crystal & space group & case & observed & theory & remark & result \\
\hline
NiSn & P6$_{3}$/mmc & - & - & LDA & without LO-TO splitting & highest phonon wavenumber at q = 0 (without LO–TO splitting) 268 cm⁻¹ \\
GeSi$_{3}$Sn$_{2}$ & I-4m2 & (001) biaxial strain, ε$_{∥}$ = +3%, ε$_{⊥}$ = 0 & - & r2SCAN & - & energy relative to the unstrained structure 20.62 meV per atom; mean in-plane stress σ$_{∥}$ (positive = tensile) 4.176 GPa \\
AlGa3O4 & P1 & - & - & PBEsol & - & average high-frequency dielectric constant 4.333; long-wavelength index of refraction (isotropic average) 2.082 \\
Cs2Al2As2S & C2/m & at 4 GPa & - & B3LYP & - & computed electronic band gap 2.87 eV \\
Al$_{2}$Pd & Fm-3m & (001) biaxial strain, ε = +2.4% & - & MEAM (force field) & - & energy relative to the unstrained structure 6.234 meV per atom; mean in-plane stress σ$_{∥}$ (positive = tensile) 2.655 GPa \\
I$_{6}$NiSr$_{2}$ & C2/m & - & - & PET-OMat-S (machine-learned potential) & doubtful: it includes the strain energy of another functional's geometry & heat of formation -1.22 eV/atom \\
Au$_{6}$GaHf$_{3}$Zn$_{2}$ & Immm & - & - & vdW-DF-cx & doubtful: it includes the strain energy of another functional's geometry & heat of formation -0.46 eV/atom \\
Al$_{2}$As$_{4}$BGa & Amm2 & - & - & r2SCAN & - & computed minimum vertical band gap 0.664 eV \\
Co$_{2}$ZnZr & I4/mmm & fixed VCo$_{2}$Zn cell & - & PBEsol & without LO-TO splitting & highest phonon wavenumber at q = 0 (without LO–TO splitting) 306 cm⁻¹ \\
Al3BN2P2 & P-4m2 & at 8 GPa & - & r2SCAN & - & atomic volume 12.3 Å3/atom \\
HfZr$_{4}$ & Immm & - & - & PBEsol & - & arithmetic mean of the Voigt and Reuss shear moduli 48.49 GPa; E$_{Hill}$ 125.5 GPa; VRH Poisson's ratio 0.295; polycrystalline P-wave velocity 4.507 km/s; shear sound speed (polycrystalline) 2.432 km/s; θ$_{D}$ from elastic constants 288.4 K \\
Ge$_{3}$Hg$_{4}$SiTe$_{4}$ & P3m1 & (0001) biaxial strain, ε = -0.75% & - & PET-OMat-S (machine-learned potential) & - & atomic volume 29.5 Å3/atom \\
Au$_{5}$Cr$_{2}$Ir & I4/mmm & - & - & PBEsol & - & atomic volume 15.8 Å3/atom \\
Ca$_{3}$N$_{2}$ & P-3m1 & - & Ca3N2 (α, anti-bixbyite, Ia-3): band gap 1.55 eV & r²SCAN+D3(BJ)-ATM & - & computed electronic band gap 2.24 eV \\
AgBC4N4 & P-43m & - & - & PBEsol & - & average high-frequency dielectric constant 2.632; long-wavelength index of refraction (isotropic average) 1.622; birefringence n$_{∥}$ − n$_{⊥}$ relative to the optic axis 0.000 \\
CuPdY$_{2}$ & Fm-3m & - & - & MS2 & - & D(E) averaged from about 0.2 eV below to about 0.2 eV above E$_{F}$ 0.673 states/eV per atom; average Fermi velocity 5.427 10⁵ m/s \\
AlCoCuHf & Pmm2 & - & - & SOGGA & - & atomic volume 14.0 Å3/atom \\
AlOPSeTe$_{2}$ & P1 & - & - & PBEsol & - & B$_{0}$ 18 GPa \\
BeCd2SeTe2 & P3m1 & - & - & PBEsol & - & θ$_{D}$ from elastic constants 162.8 K \\
Mg$_{2}$Pb$_{2}$S$_{5}$Sn & R3m & - & - & PBEsol & - & unit-cell parameter a 3.939 Å; c lattice constant 49.23 Å; volumetric mass density 5.588 g/cm³; average nearest-neighbor distance 2.749 Å \\
Cl$_{5}$CsRb$_{4}$ & Immm & - & - & r²SCAN+D4 & without LO-TO splitting & highest phonon wavenumber at q = 0 (without LO–TO splitting) 154 cm⁻¹ \\
Ge$_{4}$S$_{3}$Se$_{3}$Te$_{2}$ & P3m1 & - & - & rVV10 & - & volumetric mass density 5.051 g/cm³; average nearest-neighbor distance 2.636 Å; unit-cell parameter a 3.605 Å; c lattice constant 25.67 Å; average distance from the Ge site to its 6 nearest neighbors 2.699 Å \\
Cl$_{3}$Cu & C2/m & - & - & HSE06+D3(BJ) & not the ground state & atomic volume 21.5 Å3/atom \\
AuCl$_{3}$K$_{4}$ & Pm-3m & - & - & EV93 & - & directionally averaged hole effective mass (harmonic mean) 3.202 m0 \\
CdF$_{6}$He$_{2}$Hf & Fm-3m & fixed CdHe$_{2}$TiF$_{6}$ cell & - & EV93 & - & computed minimum vertical band gap 7.810 eV \\
AuBaIn & P-6m2 & - & - & PET-MAD-S 1.6 (machine-learned potential) & without LO-TO splitting & highest phonon wavenumber at q = 0 (without LO–TO splitting) 130 cm⁻¹ \\
Al$_{4}$CoPt$_{3}$ & R3 & - & - & PET-OMat-S (machine-learned potential) & without LO-TO splitting & highest phonon wavenumber at q = 0 (without LO–TO splitting) 360 cm⁻¹ \\
NZr$_{2}$ & P-31m & fixed Zr$_{2}$O cell & - & rev-vdW-DF2 & - & D(E) averaged from about 0.2 eV below to about 0.2 eV above E$_{F}$ 0.896 states/eV per atom \\
S$_{5}$SeSn$_{3}$ & P31m & (0001) biaxial strain, ε$_{∥}$ = +1.5%, ε$_{⊥}$ = 0 & - & HSE06+D3(BJ) & - & computed electronic band gap 1.94 eV \\
HInO$_{2}$ & R3m & - & HInO2 (Pmn21): volume 9.80 Å³/atom (diffraction) & PBEsol+D3(BJ) & doubtful & atomic volume 10.9 Å3/atom \\
AgAl2AsTe2 & I-4m2 & - & - & sX-LDA & - & computed minimum vertical band gap 1.328 eV \\
As$_{3}$BGaIn & Cm & - & - & PBEsol & - & heat of formation -0.04 eV/atom \\